Simulation summary

1. ordered Mo$_{0.25}$W$_{0.75}$S$_{2}$, two-dimensional crystal: HSEsol computed band gap 2.2 eV
2. wurtzite AlN (P63mc): GW (G₀W₀@PBE) computed band gap 5.6 eV; vs experiment: band gap 6.2 eV (2H, direct)
3. Ta$_{2}$WCo$_{9}$ (R3m): PBEsol computed band gap 0.0 eV
4. Sc$_{2}$Al, (11-20) thin film, ~7 Å thick, outermost Sc replaced by Zr: LDA computed band gap 0.0 eV
5. RbAgHfTe$_{3}$ (P2$_{1}$/m), (010) surface plane, 4.2 Å thick: LDA computed band gap 1.3 eV
6. ZrSiC$_{2}$ (P6$_{3}$mc), (10-10) surface plane, 8.5 Å thick: HSE06@PBE computed band gap 0.7 eV
7. L10 PdNi (P4/mmm): RPBE computed band gap 0.0 eV
8. SrBiO2Br (Cmcm), (100) surface, 5.9 Å film: HSE06 computed band gap 3.6 eV
9. Bi$_{2}$Te$_{2}$S, two-dimensional crystal: PBE computed band gap 0.9 eV
10. ordered W$_{0.5}$Mo$_{0.5}$Te$_{2}$ (C2/m): HSE06@PBE computed band gap 1.0 eV
11. 2H-Si$_{0.5}$Ge$_{0.5}$, (11-20) surface plane, 9.9 Å thick hydrogen-passivated film: PBE computed band gap 1.4 eV; vs experiment: Si0.5Ge0.5 (alloy, amorphous): optical gap 1.43 eV (film, hydrogenated a-Si,Ge:H, about 50 at.% Ge, magnetron sputtered, Tauc plot)
12. HfSnS$_{2}$Se$_{2}$ (Pm), two-dimensional crystal, 1L: HSE06 computed band gap 0.2 eV
13. In$_{2}$AlGaAs$_{3}$Sb (Pmm2): LDA computed band gap 0.2 eV
14. MgSi$_{2}$ (R-3m): r2SCAN computed band gap 0.0 eV
15. GaAlO$_{3}$ (R-3): HSE06@PBE computed band gap 5.5 eV; vs experiment: GaAlO3 (alloy, R-3c): band gap 6.45 eV (film, XPS energy-loss onset)
16. CuSi$_{2}$P$_{3}$ (P3m1), (11-20) surface plane, 3.8 Å thick: PBE computed band gap 0.9 eV